trigonal SnSiC [P-3m1] (-3% uniaxial strain along [1-100]) was studied in HSE06, where its volume per atom equals 17.3 Å^3/atom.
Within vdW-DF3-opt2, NiAu2Si [I4/mmm] is found to have a minimum optical phonon frequency ω_min at the Γ point (imaginary modes negative) of -52.14 cm⁻¹.
cubic Ni4Sn5Ge3 [P-43m] was studied in HSE06 (remark: without LO-TO splitting), where its highest optical phonon frequency at Γ equals 218 cm⁻¹.
δ-NbNi3 (-0.8% biaxial strain in the (010) plane) was studied in PET-OMat-S (machine-learned potential) (remark: without LO-TO splitting), where its highest optical phonon frequency at Γ equals 269 cm⁻¹.
MoCu2Al [P2/m] was studied in EAM (force field), where its minimum optical phonon frequency ω_min at the Γ point (imaginary modes negative) equals -53.97 cm⁻¹.
tetragonal Zr4AgGa [I422] was studied in HSE06 (remark: without LO-TO splitting), where its highest optical phonon frequency at Γ equals 271 cm⁻¹.
Within r²SCAN, orthorhombic Ba3PdAs4 [Immm] is found to have a calculated density of 5.542 g cm⁻³, a mean distance to the closest neighbouring atom of 2.827 Å, a unit-cell parameter a of 5.128 Å, a b of 5.845 Å, a cell length c of 16.36 Å and an average distance from the Ba site to its first coordination shell of 3.368 Å.
Ba2TiPbO6 [Amm2] was studied in r²SCAN, where its enthalpy of formation equals -2.68 eV/atom.
trigonal Zr2TiOs3 [P-3m1] was studied in PBEsol, where its bulk modulus equals 236 GPa.
Within r²SCAN, hcp cadmium (at 3 GPa) is found to have a volume per atom of 20.9 Å^3/atom. Experiment gives Cd (P63/mmc) at ambient pressure a volume of 21.59 Å³/atom (diffraction).
monoclinic Zn3SeTe2 [Cc] was studied in r²SCAN, where its average electronic part of the relative permittivity equals 7.447 and its directionally averaged long-wavelength refractive index equals 2.729.
Within PET-OMat-S (machine-learned potential), rhombohedral SrPtAl2 [R3m] is found to have a bulk modulus of 61 GPa.
Within r2SCAN+D4, matlockite-type BaFCl [P4/nmm] (+3.6% shear strain between [001] and [110]) is found to have an ε(0) of 8.1.
Within PBEsol, rhombohedral HgCd6SeTe6 [R3m] is found to have an enthalpy of formation of -0.36 eV/atom.
monoclinic CaPb4Se2S3 [C2/m] was studied in PET-OMat-S (machine-learned potential), where its enthalpy of formation equals -0.85 eV/atom.
CsBa2TlI6 [R3] was studied in r2SCAN+D4, where its harmonic mean of the directional hole effective masses equals 2.766 m_e.
Within r2SCAN+D3(BJ), monoclinic WSeTe [C2/m] (-1% biaxial strain in the (100) plane) is found to have a volume per atom of 23.5 Å^3/atom.
Within HSE06, NbZn2Mg [P4/mmm] (on the lattice of NbZn2Al) is found to have an average DOS within approximately ±0.2 eV of the Fermi level of 0.339 states/eV per atom and a mean carrier speed at the Fermi energy of 5.534 10⁵ m/s.
Within r²SCAN, tetragonal Ta4Cr3 [I4/mmm] (on the lattice of Ta4Mo3) (remark: without LO-TO splitting) is found to have a highest optical phonon frequency at Γ of 244 cm⁻¹.
Within rev-vdW-DF2, rhombohedral Te2As2Se [R-3m] is found to have an elastic stiffness constant C33 of 39.78 GPa, an elastic stiffness constant C44 of 22.17 GPa and a polycrystalline Poisson's ratio ν (Hill average) of 0.236.
Within LDA, rhombohedral Cs4BeSb2 [R-3m] (on the lattice of Cs4BeAs2) is found to have a theoretical bandgap energy of 1.45 eV.
omega-Nb [P6/mmm] was studied in PBEsol, where its average DOS within approximately ±0.2 eV of the Fermi level equals 0.942 states/eV per atom and its mean carrier speed at the Fermi energy equals 4.617 10⁵ m/s.
rhombohedral Lu2BiSbO6 [R3] was studied in r²SCAN, where its ε(0) equals 9.7.
Within PET-OMAD-S (machine-learned potential), rhombohedral TaNbCuAl3 [R3m] is found to have a volume per atom of 14.8 Å^3/atom.